[PET-OMat-S (machine-learned potential)] InGaAsSb (space group R3m), -2% biaxial strain in the (0001) plane: cell volume per atom = 29 Å³ per atom
[GGA-PBE] Ir2PtNiAl4 (space group Pm, #6): cell volume per atom = 14 Å³ per atom
[GGA-PBE] zincblende cadmium(II) sulfide (space group F-43m, #216), +2% uniaxial strain along [111]: cell volume per atom = 26 Å³ per atom [experiment: unstrained CdS (F-43m): volume 24.81 Å³/atom (diffraction)]
[PET-OMat-S (machine-learned potential)] potassium tetrabromoplatinate (K2PtBr4) (space group P4/mmm, #123): cell volume per atom = 36 Å³ per atom
[GGA-PBEsol] Nb5N6 (space group P6_3/mcm, #193): cell volume per atom = 11 Å³ per atom [experiment: volume 11.02 Å³/atom (diffraction)]
[MACE-MPA-0 (machine-learned potential)] ScYTi2O6 (space group R32, #155), at 4.5 GPa: cell volume per atom = 11 Å³ per atom
[GGA-PBE] SnGe2O6 (space group C222), at 4 GPa: cell volume per atom = 18 Å³ per atom
[DFT-LDA] Sn3Sb4 (space group P6_3/m, #176): cell volume per atom = 37 Å³ per atom